{"formula": "Sb2Se2Te", "case": "sheet, +1.5% uniaxial strain in its plane, at right angles to a shortest lattice vector", "xc": "HSE06@PBE", "calculated direct band gap [eV]": 1.449}
{"formula": "ordered W0.5Mo0.5S2", "sg": "#160", "case": "+1.2% (0001) biaxial strain", "xc": "DFT-LDA", "calculated direct band gap [eV]": 1.464, "experiment": "unstrained W0.5Mo0.5S2 (alloy, P63/mmc): smallest direct gap = 1.85 eV (photoluminescence)"}
{"formula": "AuInS3", "sg": "#15", "xc": "GGA-PBEsol", "calculated direct band gap [eV]": 0.564}
{"formula": "ordered Al0.25In0.75P", "sg": "#215", "case": "+1% uniaxial strain parallel to [110]", "xc": "HSE06@PBE", "calculated direct band gap [eV]": 1.923, "experiment": "Al0.25In0.75P (alloy, P63mc): band gap = 2.05 eV (nanostructure, 300 K, cathodoluminescence)"}
{"formula": "Sn2Ge3Si3", "sg": "Cm", "xc": "HSE06@PBE", "calculated direct band gap [eV]": 0.699}
{"formula": "Y2Ti2O5Se2", "sg": "#139", "case": "under 4 GPa", "xc": "r2SCAN meta-GGA", "calculated direct band gap [eV]": 0.514}
{"formula": "A-type Sc2O3", "xc": "HSE06 hybrid DFT", "calculated direct band gap [eV]": 5.650, "experiment": "Sc2O3 (Ia-3): optical gap = 5.65 eV (polycrystal, Tauc analysis of the UV absorption edge)"}
{"formula": "ordered Mg0.5Zn0.5Te", "sg": "#156", "xc": "HSE06@PBE", "calculated direct band gap [eV]": 2.379}